Calculated properties

Calculations on a (110)-oriented surface of L21 MnNi$_2$Si (thickness t = 4.0 Å) with PET-OMat-S (machine-learned potential) yield a surface energy of 1.4 J/m². Calculations on Ge substituting for P (site 3 of 7) in Ga4Al4P7As (space group P3m1) (14.3% Ge) with WC (remark: doubtful) yield a net spin moment of the cell of 0.330 μB and a largest spin moment on one atom of 0.085 μB. Calculations on a (11$\bar{2}$0)-oriented surface of ordered CdS$_{0.5}$Te$_{0.5}$ (space group P3m1, no. 156) (thickness t = 4.3 Å) with DFT-LDA yield an electron affinity of 3.7 eV. Calculations on a sheet of HfSSe (space group P21/m) (3 layers) with PBE+D3(BJ) yield an ionization energy of 5.7 eV. Calculations on a two-dimensional structure of ordered W$_{0.5}$Mo$_{0.5}$S$_2$ (space group Cm, no. 8) (2-layer) with HSE06@PBE yield a theoretical smallest direct gap of 2.130 eV. Measurements on bulk W0.5Mo0.5S2 (alloy, P63/mmc) find a smallest direct gap of 1.85 eV (photoluminescence). With HSE06@PBE, we obtain for a (111)-oriented surface of vacancy-ordered double perovskite cesium hexachlorostannate(IV) (space group Fm$\bar{3}$m, no. 225) (thickness t = 12.4 Å) a theoretical band gap of 4.2 eV. In the lab, bulk Cs2SnCl6 (Fm-3m) shows an optical gap of 4.66 eV (diffuse reflectance). With DFT (PBE), we obtain for a neutral P vacancy in wurtzite gallium(III) phosphide (space group P6$_3$mc, no. 186) (cell size N$_{atoms}$ = 36) (remark: doubtful) a net spin moment of the cell of 0.195 μB and a largest spin moment on one atom of 0.012 μB. Calculations on the (11-20) surface of Ge2SiC (space group P3m1) (3.5 Å film) with PET-OMat-S (machine-learned potential) yield a surface energy of 0.5 J/m². Calculations on Hf2TaW2C5 (space group C2/m) with DFT (PBEsol) yield a volume of 11 Å³ per atom. With r2SCAN meta-GGA, we obtain for a substitutional Pb impurity at the Sn site in ordered Si$_{0.5}$Sn$_{0.5}$ (space group P$\bar{6}$m2, no. 187) (x_Pb = 25%) a lattice constant a of 4.263 Å, a lattice constant c of 7.040 Å, a mean distance from the doped site to its 4 nearest neighbours of 2.708 Å and a change in volume per atom of 2.139 %. With PBEsol+D3(BJ), we obtain for a (001)-oriented surface of cuprostibite (dicopper antimonide) (thickness t = 18.4 Å) a theoretical band gap of 0.0 eV. In the lab, bulk Cu2Sb (P4/nmm) shows a band gap of 0 eV (a metal, no gap). With DFT (PBEsol), we obtain for a (11$\bar{2}$0)-oriented surface of ordered SnSe$_{0.5}$Te$_{0.5}$ (space group R$\bar{3}$m, no. 166) (thickness t = 6.5 Å) a surface energy of 0.5 J/m². Calculations on a (001)-oriented surface of fcc copper (thickness t = 8.9 Å) with DFT (PBEsol) yield a surface energy of 1.8 J/m². In experiments on Cu (Fm-3m), the mean surface energy is 1.73 J/m² (at high temperature, in vacuum or inert gas, zero creep). With r2SCAN+D3(BJ)-ATM, we obtain for ordered Sn$_{0.5}$Ge$_{0.5}$S$_2$ (space group I4$_1$/a, no. 88) a mean electronic relative permittivity of 5.591 and a long-wavelength refractive index (mean over directions) of 2.365. Calculations on Nb substituting for Ti in Ba2ZrTiO6 (space group Fm-3m) (1 in 4) with DFT (PBE) (remark: doubtful) yield a net spin moment of the cell of 0.162 μB and a largest spin moment on one atom of 0.047 μB. With HSE06@PBE, we obtain for Pt$_4$O$_4$SeS$_3$ (space group P3m1, no. 156) a theoretical band gap of 1.1 eV. Calculations on TiNb$_5$Cr$_2$C$_4$ (space group Pm, no. 6) with PET-OMat-S (machine-learned potential) yield a shear modulus (Hill average) of 98.14 GPa, a Young's modulus (Hill average) of 254.9 GPa and a highest zone-centre vibration of the computed cell of 653.9 cm⁻¹. With Stillinger-Weber (force field), we obtain for ordered ZnS$_{0.4}$Se$_{0.4}$Te$_{0.2}$ (space group Imm2, no. 44) a volume of 23 Å³ per atom. With PET-OMAD-S+D3(BJ) (machine-learned potential), we obtain for a substitutional Se impurity at the S site (site 3 of 4) in ordered W$_{0.25}$Mo$_{0.75}$S$_2$ (space group Pmm2, no. 25) (substitution level 1/16) a substitution energy of 0.6 eV. With r2SCAN meta-GGA, we obtain for a two-dimensional structure of ordered ScSbSeS$_{0.5}$Te$_{1.5}$ (remark: doubtful) an electron affinity of 4.6 eV. With r2SCAN meta-GGA, we obtain for a substitutional Sb impurity at the Si site (site 1 of 2) in ordered MgSn$_{0.25}$Ge$_{0.25}$Si$_{0.5}$N$_2$ (space group P1, no. 1) (substitution level 1/4) a lattice constant a of 5.177 Å, a lattice constant b of 5.651 Å, a lattice constant c of 6.630 Å, a mean distance from the doped site to its 4 nearest neighbours of 2.085 Å and a change in volume per atom of 4.065 %. With DFT (PBE), we obtain for InAlPAs (space group P3m1) a volume of 25 Å³ per atom. With DFT (PBEsol), we obtain for the (110) surface of ScHfCu2 (space group P4/mmm) (11.3 Å film) a surface energy of 1.7 J/m². With MACE-MPA-0 (machine-learned potential), we obtain for HfZrSiN$_4$ (space group I2$_1$2$_1$2$_1$, no. 24) an elastic Debye temperature of 469.5 K.